- Fe2AlB2 MAB phase, applied [100]–[001] shear of +5.4%: PBEsol DOS within ~0.2 eV of EF 0.513 states/eV per atom, spin polarisation in the vicinity of the Fermi level -11.30 %, maximum site-projected spin moment 1.203 μ_B, E(ε) − E(0) 15.19 meV atom⁻¹, shear component of the stress tensor 10.11 GPa [experiment: unstrained Fe2AlB2 (Cmmm): ordered moment 1.19 μB (powder, for Fe, 2 K, saturation magnetization per Fe atom)]
- SrMg2Ag4 (I4/mmm), +3% axial strain along [110] at fixed cross-section: LDA (remark: doubtful) DOS within ~0.2 eV of EF 0.336 states/eV per atom